DFT results

Q: What does Boltzmann equation in r²SCAN+U, with Ba's mass set to 226 give for BaCr2VO6 (space group Cmc21) (temperature: 300, mass of: Ba, mass: 226.0) (remark: without scattering by spins)?
A: The κ_lat,b(300 K) from r²SCAN+U BTE calculations with the mass of one atomic species changed is 10.36 W/(m·K) and the lattice thermal conductivity along the c axis at 300 K (BTE, r2SCAN+U, one element's mass altered) is 2.93 W/(m·K).

Q: What does r2SCAN meta-GGA give for a (100) slab of monoclinic Rb2TiMo3O12 (space group C2, No. 5)?
A: The valence band maximum below the vacuum level is 7.02 eV.

Task: estimate the r2SCAN meta-GGA result for Hf2Ni2GaSb (space group I-42d).
Answer: magnetization M 0.00 μB/atom

Q: What does HSE06 hybrid DFT give for alpha-zinc molybdenum oxide?
A: The calculated band gap is 5.10 eV.
In the lab, it shows an optical gap of 3.96 eV (roughly, as the cut-off of a 2 mm thickness, at an unstated temperature, by optical transmission, on a single crystal).